First-principles data

Task: estimate the r2SCAN result for Sc2Y2C3 (C2/m).
Answer: volume 17.7 Å³ per atom

Q: What does r2SCAN+rVV10 give for PdRb4P2Se8 (P-1)?
A: The volume is 30.8 Å³ per atom.

Task: estimate the r2SCAN result for NiSbTe (P21/c).
Answer: volume 22.0 Å³ per atom

Q: What does r2SCAN+U give for Li2V6O13 (C2/m)?
A: The volume is 11.1 Å³ per atom.
Experimentally, it has a volume of 11.09 Å³/atom (293 K, diffraction).

Task: estimate the r2SCAN result for In5Rh6Hf (Cmmm).
Answer: volume 16.5 Å³ per atom

Task: estimate the r2SCAN result for Ga4NiCo2Mn (R-3m).
Answer: volume 12.4 Å³ per atom

Q: What does r2SCAN give for CuIr3La2Sb4 (P-4m2)?
A: The volume is 22.0 Å³ per atom.

Task: estimate the r2SCAN result for Ca2NiPd3 (R-3m).
Answer: volume 17.8 Å³ per atom

Q: What does r2SCAN give for Cd2TlSbO6 (R3)?
A: The volume is 13.1 Å³ per atom.

Q: What does r2SCAN give for Pd8NbTi2 (C2/m)?
A: The volume is 15.2 Å³ per atom.

Task: estimate the r2SCAN+U result for Dy-211 (CuDy2BaO5).
Answer: volume 13.6 Å³ per atom
As measured, it has a volume of 13.73 Å³/atom (diffraction).

Q: What does r2SCAN+U give for VZn2O4 (C2/m)?
A: The volume is 10.4 Å³ per atom.

Q: What does r2SCAN give for KHgHF6 (P-1)?
A: The volume is 14.3 Å³ per atom.

Task: estimate the r2SCAN result for Al7Ga2Mo2 (C2/m).
Answer: volume 15.9 Å³ per atom

Task: estimate the r2SCAN result for IrNi2Sc3 (P-3m1).
Answer: volume 16.0 Å³ per atom

Task: estimate the r2SCAN result for CaNiCu2 (R-3m).
Answer: volume 17.4 Å³ per atom

Task: estimate the r2SCAN+rVV10 result for SnAg2SbS4 (Pmn21).
Answer: volume 20.8 Å³ per atom

Task: estimate the r2SCAN result for MgCeSbN (P4/nmm).
Answer: volume 21.5 Å³ per atom

Q: What does r2SCAN give for Ru6V7B8 (P6/m)?
A: The volume is 10.2 Å³ per atom.

Q: What does r2SCAN give for GaZn2La (Amm2)?
A: The volume is 20.4 Å³ per atom.

Q: What does r2SCAN+rVV10 give for In3La2CaTe6 (C2/m)?
A: The volume is 34.5 Å³ per atom.

Task: estimate the r2SCAN+rVV10 result for C12H8BrClN2O4 (P-1).
Answer: volume 11.2 Å³ per atom

Q: What does r2SCAN give for MoPdPt6 (P4/mmm)?
A: The volume is 15.2 Å³ per atom.

Q: What does r2SCAN+rVV10 give for SbF5 (C2/c)?
A: The volume is 13.8 Å³ per atom.